Calculated properties

MgHg12 in Im-3 by PBEsol -> G 5 GPa, E 14 GPa
CdInAlSe4 in I-4 by r²SCANh -> calculated E_g (direct) 2.48 eV, calculated band-gap energy (incl. SOC) 2.35 eV, density 4.85 g cm⁻³, decomposition energy ΔE_d (compound minus competing phases) -2 meV/atom
Sc2Hf2N3 in C2/m, (31-1) facet by r2SCAN -> workfunction 2.78 eV
chalcopyrite lithium indium telluride by TASK -> calculated min. direct gap minus E_g (TASK mGGA) 0.00 eV
ZnMoN2 in P6_3mc by r2SCAN -> ΔE_f -0.43 eV/atom
MgHg2O3 in Cmc2_1 by r²SCANh -> magnetic moment 0.00 μ_B/atom
Cu2InGaTe4 in I-4 by perturbation theory (r²SCAN) -> ε_∞ (AMSET input) 11.8
BeSO4 in I-4 by r²SCAN+rVV10 -> G 38 GPa, E 86 GPa
Cr2S3 in P-31c by r2SCAN (remark: the magnetic order is undecided) -> maximum atomic magnetic moment μ_max 2.70 Bohr magnetons, magnetization 0.20 T, energy by which FM order is favored over the best competing order -20 meV per magnetic atom [measured: Cr2S3 (β, R-3): ordered moment 1.82 μB (for Cr, 4.2 K, Cr III site)]
C-type lutetium pyrosilicate by r2SCAN -> lattice thermal conductivity along the a axis at 300 K from the Boltzmann transport equation with r2SCAN 11.00 W/(m·K), b-axis lattice thermal conductivity at 300 K from the Boltzmann transport equation with r2SCAN 7.07 W/(m·K), phonon thermal conductivity along the c axis at 300 K from r2SCAN Boltzmann transport calculations 9.37 W/(m·K), MFP below which phonons contribute 50% of κ_lat at 300 K (r²SCAN, BTE) 69.4 nm, isotropic average of the lattice thermal conductivity tensor at 300 K without isotopic disorder (phonon Boltzmann equation, r2SCAN meta-GGA) 9.23 W/(m·K), τ_4ph⁻¹/τ_tot⁻¹ for heat-carrying modes (r2SCAN-BTE, T = 300 K) 11.0 % [measured: thermal conductivity 8.7 W/(m K) (polycrystal, 295 K, steady-state thermoreflectance), thermal conductivity 4.4 W/(m K) (295 K)]
Ti2TaSb2 in P4/mbm by r2SCAN -> ΔE_f -0.23 eV/atom
Hg5Te4S in P3m1 by r²SCAN+rVV10 -> ΔE_f -0.14 eV/atom
InAlN2 in Pna2_1 by r²SCAN, for one domain at 0 K -> absolute value of the piezoelectric charge constant d_33 along the c axis 5.4 pC/N
MgHgSi2P4 in I-4 by BSE on r²SCAN -> linear dichroism in P K-edge XAS 0.07 Mb, BSE depth of the lowest-energy P K-edge XAS peak below the CBM -0.4 eV
Gd5Y3O12 in I2_12_12_1 by r2SCAN (remark: without scattering by spins) -> lattice thermal conductivity along the a axis at 300 K from the Boltzmann transport equation with r2SCAN 9.86 W/(m·K), b-axis lattice thermal conductivity at 300 K from the Boltzmann transport equation with r2SCAN 9.88 W/(m·K), phonon thermal conductivity along the c axis at 300 K from r2SCAN Boltzmann transport calculations 9.53 W/(m·K), isotropic average of the lattice thermal conductivity tensor at 300 K without isotopic disorder (phonon Boltzmann equation, r2SCAN meta-GGA) 9.81 W/(m·K), lattice thermal conductivity along the most conductive direction at 300 K (BTE, r2SCAN) 9.88 W/(m·K)
Ti2SnO6 in P-31m by B3LYP -> volume 10.9 Å³ per atom